First-principles data

Formula	Space group	Case	Method	Remark	Result	measured
ZrHfSe2Te2	Pm, monoclinic	under uniaxial strain of -1% in the [010] direction	PBE+D3(BJ)	-	maximum distance from Zr to its first-shell neighbors 2.900 Å; mean transverse normal strain 0.179 %	-
PbZnS2	R3m	-	PET-OMat-S (machine-learned potential)	without LO-TO splitting	top zone-centre optical mode 292 cm⁻¹	-
GaNbO4	C2/m	-0.75% biaxial strain in the (010) plane	PBEsol	-	average volume per atom 12.3 Å^3/atom	unstrained GaNbO4 (C2): volume = 12.59 Å³/atom (diffraction)
Al5Cu5Ru2	R3, rhombohedral	-2% equibiaxial strain in (0001)	PBE	-	average volume per atom 13.3 Å^3/atom	-
Li2AsCl	P-6m2, hexagonal	pressurized to 4 GPa	PBEsol	-	average volume per atom 16.4 Å^3/atom	-
SnSe	-	two-dimensional (2D) nanosheet	PET-OMAD-S (machine-learned potential)	-	mean in-plane stiffness (2D Young's modulus) 38.43 N/m	-
Al3MgB8	Pmmm, orthorhombic	-	LDA	doubtful	average DOS within approximately ±0.4 eV of the Fermi level 0.104 states/eV per atom	-
GaAlNP	Pmm2	+2% biaxial strain in the (001) plane	AM05	doubtful	average DOS within approximately ±0.2 eV of the Fermi level 0.022 states/eV per atom	-
fluorite CdF2	-	-1% equibiaxial strain in (111)	GW (G₀W₀@PBE)	-	calculated direct gap E_g,dir 6.116 eV	unstrained CdF2 (Fm-3m): smallest direct gap = 8.7 eV
RuZrSr2O6	I4/m, tetragonal	pressurized to 1.5 GPa	PBE	-	average DOS within approximately ±0.2 eV of the Fermi level 0.247 states/eV per atom; spin polarisation near the Fermi level -98.24 %; largest on-site spin moment 1.458 Bohr magnetons	-
ordered Sc0.75In0.25N	R-3m, rhombohedral	-	PBEsol	-	static dielectric constant ε_0 47.3	-
In3As2Sb	P3m1, trigonal	-	r²SCAN	-	formation enthalpy -0.32 eV per atom	-